Task: estimate the DFT-PBEsol result for Ca6ZrSe8 in Fm-3m (+2.4% biaxial strain in the (111) plane, other dimensions held) (remark: without LO-TO splitting).
Answer: highest optical phonon frequency at Γ 249 1/cm

Task: estimate the DFT-PBEsol result for Ga$_5$N$_2$As$_3$ in No. 160 (remark: without LO-TO splitting).
Answer: highest optical phonon frequency at Γ 601 1/cm

Q: What does DFT-PBEsol give for the Nb-Fe-Au compound NbFe$_4$Au in No. 216 (remark: without LO-TO splitting)?
A: The highest optical phonon frequency at Γ is 348 1/cm.

Task: estimate the DFT-PBEsol result for ilmenite-type CaSnO$_3$ (biaxially strained by +2% in the (0001) plane, cell otherwise fixed) (remark: without LO-TO splitting).
Answer: highest optical phonon frequency at Γ 571 1/cm

Task: estimate the DFT-HSE06 result for lithium yttrium lutetium arsenide (Li$_6$YLuAs$_4$) in No. 12 (ε$_{biax}$ = +3% in the (100) plane) (remark: without LO-TO splitting).
Answer: highest optical phonon frequency at Γ 433 1/cm

Task: estimate the DFT-r2SCAN result for CSi$_4$ in No. 119 (remark: without LO-TO splitting).
Answer: highest optical phonon frequency at Γ 654 1/cm

Task: estimate the DFT-PBEsol result for indium aluminum nitride (InAl$_5$N$_6$) in No. 156 (remark: without LO-TO splitting).
Answer: highest optical phonon frequency at Γ 838 1/cm

Q: What does DFT-r2SCAN give for Al2Ir in Pmmm (remark: without LO-TO splitting)?
A: The highest optical phonon frequency at Γ is 425 1/cm.

Task: estimate the DFT-PBEsol result for the La-Y-Cu-Zn compound LaYCuZn in No. 216 (remark: without LO-TO splitting).
Answer: highest optical phonon frequency at Γ 136 1/cm

Q: What does r²SCAN+D3(BJ) give for Bi$_2$SSe$_2$ in No. 12 (remark: without LO-TO splitting)?
A: The highest optical phonon frequency at Γ is 250 1/cm.

Task: estimate the DFT-r2SCAN result for Sc2SnSe4 in Fd-3m (remark: without LO-TO splitting).
Answer: highest optical phonon frequency at Γ 272 1/cm

Task: estimate the DFT-HSE06 result for yttrium nickel silicide (YNi$_2$Si$_2$) in No. 139 (ε$_{biax}$ = +2% in the (110) plane) (remark: without LO-TO splitting).
Answer: highest optical phonon frequency at Γ 350 1/cm

Task: estimate the PBEsol+SOC result for cesium tin hydride (CsSnH) in No. 11 (remark: without LO-TO splitting).
Answer: highest optical phonon frequency at Γ 1500 1/cm

Q: What does DFT-PBEsol give for aluminum antimonide (AlSb) (remark: without LO-TO splitting)?
A: The highest optical phonon frequency at Γ is 311 1/cm.
When AlSb (F-43m) is measured, the highest zone-centre phonon is 319 cm⁻¹ (infrared reststrahlen reflectivity).

Q: What does DFT-r2SCAN give for HgZnSn2Sb4 in I-4 (+1.5% shear strain between [110] and [001]) (remark: without LO-TO splitting)?
A: The highest optical phonon frequency at Γ is 187 1/cm.

Q: What does DFT-PBEsol give for cubic perovskite BaZrS$_3$ (remark: without LO-TO splitting)?
A: The highest optical phonon frequency at Γ is 340 1/cm.